Simulation summary

RuSi2 (Fm-3m) / SevenNet-0 (machine-learned potential) / V/N 15.3 Å^3/atom
tetragonal ZrTiPd$_2$Si$_2$ (P$\bar{4}$m2, no. 115), P$\bar{4}$m2 chemical order, 33% hetero-pairs / PBEsol / V/N 18.0 Å^3/atom
tetragonal TiTa$_2$Mo$_5$ (I4/mmm, no. 139), ε_[110] = -1.6%, uniaxial / EAM (force field) / V/N 16.2 Å^3/atom
monoclinic Pb$_2$GeSe$_4$ (P2$_1$/m, no. 11) / r2SCAN / V/N 28.6 Å^3/atom
orthorhombic SrSnZnSb$_2$ (Cmc2$_1$, no. 36) / PET-MAD-S 1.6 (machine-learned potential) / V/N 29.3 Å^3/atom
tetragonal La$_2$Mg$_5$Si$_3$ (P4mm, no. 99) / r2SCAN+D4 / V/N 22.6 Å^3/atom
orthorhombic La$_2$NiLiSn$_4$ (Amm2, no. 38) / r2SCAN / V/N 24.4 Å^3/atom
orthorhombic NiAl$_3$ (Pmmm, no. 47), -1.6% (001) biaxial strain / SCAN (remark: doubtful: it relaxed to a cell whose proportions differ from the given one's by over 8%) / V/N 13.9 Å^3/atom
HgO (Pm-3m) / PET-OMat-S (machine-learned potential) / V/N 13.9 Å^3/atom [measured: HgO (Imm2): volume 16.13 Å³/atom (diffraction)]
tetragonal SnGe$_2$SiSe$_8$ (P$\bar{4}$, no. 81), -1% (100) biaxial strain / HSE06 / V/N 28.8 Å^3/atom
monoclinic Sr$_2$SnCl$_8$ (C2/m, no. 12) / PET-MAD-S 1.6+D3(BJ) (machine-learned potential) / V/N 27.8 Å^3/atom
orthorhombic TaRh$_2$Co (Ama2, no. 40) / PBEsol / V/N 13.4 Å^3/atom
ZrTiVN3 (P3m1) / r2SCAN / V/N 10.1 Å^3/atom
Ca2Mg2SiGe (Pmc21) / r2SCAN+D3(BJ) / V/N 22.6 Å^3/atom
Ba2FeMoO6 (P4/mmm) / r2SCAN (remark: doubtful) / V/N 13.2 Å^3/atom [measured: Ba2FeMoO6 (Fm-3m): volume 13.13 Å³/atom (diffraction)]
trigonal BiNi$_8$CuSn$_2$ (P3m1, no. 156) / PET-OMat-S (machine-learned potential) / V/N 13.5 Å^3/atom